Computed values

Formula & Symmetry & Case & measured & Method & Remark & Result \\
\hline
YTlSe2 & No. 194 & - & - & optB88-vdW & - & hole mass (harmonic mean over directions) 0.282 m_e \\
KCdClBr2 & No. 11 & - & - & DFT (PBEsol) & - & bulk modulus 15 GPa \\
Y6C3SeS2 & C2/m & - & - & DFT (PBEsol) & - & volume 19 Å³/atom \\
Cs4ZnAs2 & No. 166 & - & - & DFT (PBEsol) & - & volume 44 Å³/atom \\
germanium(IV) selenide (GeSe2) & No. 164 & - & GeSe2 (orthorhombic): density 4.345 g/cm³ & DFT (PBEsol) & - & lattice constant a 3.574 Å; lattice constant c 6.116 Å; density 5.659 g/cm³; mean distance to the nearest neighbour 2.558 Å; mean distance from Se to its 6 nearest neighbours 3.066 Å \\
BiSbSeTe2 & No. 10 & - & - & DFT (LDA) & without LO-TO splitting & highest zone-center phonon 168 cm-1 \\
Li2CdSiSe3Te & No. 8 & - & - & hybrid DFT (HSE06) & - & lowest optical phonon at the zone centre (negative if imaginary) 51.60 cm⁻¹ \\
HfV2O4 & No. 141 & - & - & rVV10 & - & magnetic moment 0.0 μB/atom \\
silicon(IV) selenide (SiSe2) & No. 122 & - & SiSe2 (phase not stated): band gap 2.4 eV & DFT (LDA) & - & calculated band gap 2.4 eV \\
ScZr3 & Pmm2 & - & - & DFT (r2SCAN) & doubtful: the average over energy may be far from the value at the Fermi level itself, and can even change the other way & density of states within about 0.2 eV of the Fermi level 0.833 states/eV per atom; mean Fermi velocity 2.700 10⁵ m/s \\
PdCu3N & Pm-3m & - & - & DFT (r2SCAN) & - & density of states within about 0.2 eV of the Fermi level 0.088 states/eV per atom \\
Be2Hg4TeSe5 & No. 8 & - & - & PET-OMAD-S+D3(BJ) (machine-learned potential) & - & lowest optical phonon at the zone centre (negative if imaginary) 25.23 cm⁻¹ \\
Sn2SiGe3 & No. 156 & - & - & optB86b-vdW & - & density of states within about 0.2 eV of the Fermi level 0.071 states/eV per atom \\
CsKRb2Na4Te4 & No. 107 & - & - & HLE16 & - & mean electronic relative permittivity 3.263; long-wavelength refractive index (mean over directions) 1.806; birefringence (extraordinary less ordinary index) -0.021 \\
Mg2ScPd3 & No. 123 & +3% uniaxial strain along [110], other dimensions held & - & DFT (PBEsol) & - & density of states within about 0.2 eV of the Fermi level 0.471 states/eV per atom; energy relative to the unstrained cell 7.958 meV/atom; uniaxial stress, positive in tension 4.994 GPa \\
Mg2SeTe & No. 156 & - & - & PET-OMAD-S (machine-learned potential) & - & lowest optical phonon at the zone centre (negative if imaginary) 41.92 cm⁻¹ \\
tetradymite-type Sb2SeTe2 & No. 166 & at 1 GPa & Sb2SeTe2 (R-3m) at ambient pressure: volume 30.32 Å³/atom (302 K, diffraction) & HSE06+D3(BJ) & - & volume 28 Å³/atom \\
Sr3Ga2SnSi & No. 44 & - & - & hybrid DFT (HSE06) & - & formation energy -0.6 eV/atom \\
TaIrRhZn & No. 119 & - & - & SevenNet-l3i5 (machine-learned potential) & - & formation energy -0.6 eV/atom \\
CsAg2Cl3 & No. 71 & - & - & GAM & - & formation energy -1.1 eV/atom \\
Na2YBiTe4 & No. 10 & -2% biaxial strain in the (100) plane & - & evGW@r2SCAN & - & calculated smallest direct gap 2.503 eV \\
B2Al4N3As3 & No. 156 & - & - & r2SCAN+rVV10+SOC & - & volume 14 Å³/atom \\
LiAgIn2Se3Te & No. 1 & - & - & DFT (r2SCAN) & - & hole mass (harmonic mean over directions) 0.376 m_e \\
Mg2Zn2SeTe3 & No. 8 & - & - & B3LYP & - & calculated band gap 2.5 eV \\